Computed values

Ir2VTeSe5 (space group Cm) by PBEsol => net magnetic moment μ 0.02 μB per atom
(001) Sn2Ni8Sb surface (space group Immm), film thickness 16.4 Å by HSE06 (remark: doubtful: it includes the strain energy of another functional's geometry) => surface energy 1.82 J m⁻²
AlIn3N2As2 (space group Pm), neutral arsenic on the aluminum site (4-fold site), 32-atom supercell by r2SCAN => DOS within ~0.4 eV of EF 0.078 states/eV per atom
Cd2Sn3ZnO6 (space group Cm), neutral Cu interstitial, 24-atom cell, from the pure elements by r²SCAN-L (remark: doubtful: it includes the strain energy of another functional's geometry) => E_form 1.56 eV
PbTe3 (space group P4/nmm) by PBEsol => DOS within ~0.2 eV of EF 0.512 states/eV per atom
CuIrCa4 (space group C2/c) by vdW-DF3-opt1 => DOS within ~0.4 eV of EF 0.536 states/eV per atom
MnFe3Co (space group Cmmm) by HISS (remark: doubtful: the run may have ended in a false, metastable or unconverged electronic or spin state) => DOS within ~0.2 eV of EF 0.238 states/eV per atom, spin polarization near EF -21.63 %
corundum-type Ta2Mg4O9 (space group P-3c1) by r2SCAN => V/N 10.7 A^3/atom; vs experimental value: volume = 10.82 Å³/atom (diffraction)
Ga2CuSc (space group Cmcm) by r²SCAN+SOC => calculated band gap 0.00 eV
Ni4PtCo2Fe (space group P4mm), neutral vacancy on the nickel sublattice (next to 4 Co, 4 Ni and 4 Pt), 32-atom supercell by PBEsol+DMFT => maximum PM-phase persistent d-shell moment 2.461 μB, largest equal-time local magnetic moment of any d shell 2.716 μB
Pd4Cu3Ga2 (space group P-3m1) by PET-OMat-S (machine-learned potential) (remark: without LO-TO splitting) => highest phonon wavenumber at q = 0 (without LO–TO splitting) 209 cm⁻¹
VCr2Mn3 (space group P4/mmm), neutral Mn-on-V antisite, 24-atom cell by rVV10 => DOS within ~0.4 eV of EF 1.378 states/eV per atom, spin polarization near EF 11.29 %, net μ_spin per cell 3.572 μB, maximum local spin moment 2.021 μB